Simulation summary

Within SevenNet-0 (machine-learned potential), an isolated sheet of germanium monotelluride (-1% biaxial strain in its plane) is found to have a min. optical phonon freq. at Γ (imag. as negative) of 49.46 cm^-1. Within PBE, Fe3Ni5 in Pmm2 (+1% biaxial strain in the (001) plane) is found to have a density of states within about 0.2 eV of the Fermi energy of 1.023 states/eV per atom, a spin polarisation near the Fermi level of -66.04 %, a maximum spin magnetic moment on a single atom of 2.689 μ_B, a total energy per atom referenced to zero strain of 2.281 meV per atom and an average in-plane stress (tensile positive) of 3.294 GPa. Within SevenNet-l3i5 (machine-learned potential), hafnium germanate in I-4m2 is found to have a bulk modulus of 167 GPa. Experimentally, HfGeO4 (I41/a) has a bulk modulus of 242 GPa (high-pressure angle-dispersive powder X-ray diffraction). hcp iridium in P6_3/mmc was studied in SevenNet-0 (machine-learned potential), where its average volume per atom equals 14.6 Å3/atom. As measured, Ir (Fm-3m) has a volume of 14.15 Å³/atom (diffraction). TaMoN2 in P-3m1 was studied in PBE (remark: doubtful: it includes the strain energy of another functional's geometry), where its enthalpy of formation equals -0.65 eV atom⁻¹. Within SCAN, Mg14AlCd in P-6m2 (remark: doubtful: it includes the strain energy of another functional's geometry) is found to have an enthalpy of formation of -0.03 eV atom⁻¹. Within PET-OMat-S (machine-learned potential), Fe2Co3 in I4/mmm is found to have an enthalpy of formation of -0.03 eV atom⁻¹. Within PBEsol, CoIn3 in P63/mmc (remark: doubtful) is found to have a density of states within about 0.2 eV of the Fermi energy of 0.759 states/eV per atom. InGaAl2N4 in Pm (+1.2% biaxial strain in the (010) plane) was studied in PBEsol, where its conduction-band effective mass equals 0.19 m_e. ZnCdSn2O6 in Cm was studied in PBE, where its conduction-band effective mass equals 0.22 m_e. Within rSCAN, MnFe3 in P4/mmm (-2% biaxial strain in the (110) plane) is found to have a density of states within about 0.2 eV of the Fermi energy of 1.089 states/eV per atom, a ⟨vF⟩ of 3.038 10⁵ m/s, a spin polarisation near the Fermi level of 7.96 % and a maximum spin magnetic moment on a single atom of 2.521 μ_B. MoFeGa in I4mm (+1.2% uniaxial strain along [001]) was studied in PBEsol (remark: doubtful), where its ⟨ε⊥⟩ equals -0.502 %. CuZn2ScS4 in I-42m was studied in LAK, where its hole effective mass (harmonic mean over directions) equals 1.338 m_e. CrFeO3 in R32 was studied in PBE, where its maximum spin magnetic moment on a single atom equals 3.663 μ_B. ZrTi3Ge4Si4 in C2 (-1% uniaxial strain along [001]) was studied in r²SCAN, where its maximum first-shell bond length around titanium equals 3.322 Å and its ⟨ε⊥⟩ equals 0.255 %. TiWO5 in Pmc21 (+2% biaxial strain in the (001) plane) was studied in PBE, where its maximum first-shell bond length around tungsten equals 1.943 Å and its εzz (z normal to the (001) plane) equals -0.606 %. magnesium metatitanate in C2/m (+3% biaxial strain in the (001) plane) was studied in r²SCAN, where its average volume per atom equals 10.8 Å3/atom. Measurements on unstrained MgTiO3 (R-3) find a volume of 10.25 Å³/atom (diffraction). Within PET-OMat-S (machine-learned potential), cubic perovskite barium tin oxide (at 6 GPa) is found to have an average volume per atom of 14.1 Å3/atom. Experimentally, BaSnO3 (Pm-3m) at ambient pressure has a volume of 13.87 Å³/atom (diffraction). Nb2TeC in Imm2 was studied in PBE, where its total DOS at the Fermi energy equals 0.332 states/eV per atom and its ⟨vF⟩ equals 4.336 10⁵ m/s. Pd2RuNiGe2 in P-6m2 was studied in MACE-MPA-0 (machine-learned potential), where its min. optical phonon freq. at Γ (imag. as negative) equals 37.32 cm^-1. pyrite-type stannic oxide in Pa-3 (+2% biaxial strain in the (111) plane, other dimensions held) was studied in PBE (remark: doubtful: the gap is so narrow that the bands may be inverted), where its conduction-band effective mass equals 0.08 m_e. When unstrained SnO2 (rutile, P42/mnm) is measured, the electron mass is 0.24 m_e. H2NiO2 in P3m1 was studied in SCAN (remark: not the ground state), where its magnetization M equals 0.40 μB/atom. LaTiNO2 in Pmma (at 15 GPa) was studied in r²SCAN, where its maximum first-shell bond length around oxygen equals 2.013 Å and its volume change equals -6.421 %. Pb2BiNbO6 in Pmm2 was studied in LDA (remark: doubtful: it includes the strain energy of another functional's geometry), where its enthalpy of formation equals -1.90 eV atom⁻¹. YSc5In2N8 in R3m was studied in SevenNet-l3i5+D3(BJ) (machine-learned potential) (remark: without LO-TO splitting), where its highest phonon wavenumber at q = 0 (without LO–TO splitting) equals 671 cm^-1. Al3PAs2 in Imm2 was studied in PBE, where its hole effective mass (harmonic mean over directions) equals 0.268 m_e, its Hill shear modulus equals 42.15 GPa, its Hill Young's modulus EH equals 105.9 GPa, its Poisson's ratio νH in the Hill approximation equals 0.256 and its estimated Vickers hardness (empirical correlation) equals 6.365 GPa. Within MEAM (force field), fct PtFe is found to have an average volume per atom of 13.1 Å3/atom. As measured, it has a volume of 13.80 Å³/atom (diffraction). Within PBE, KLiTa2O6 in Pmm2 is found to have a maximum first-shell bond length around tantalum of 2.164 Å. TeMoO6 in P4/mbm (at 15 GPa) was studied in r²SCAN, where its volume change equals -8.092 %. Sn2P in I4_1/amd was studied in PBEsol, where its average volume per atom equals 22.8 Å3/atom. LaAgTi2O6 in P4/mmm (+2.4% biaxial strain in the (001) plane) was studied in PBEsol+U (remark: doubtful), where its hole effective mass (harmonic mean over directions) equals 1.592 m_e. Ga6TeSe2S3 in Cm was studied in PBE+D3(BJ), where its conduction-band effective mass equals 0.16 m_e.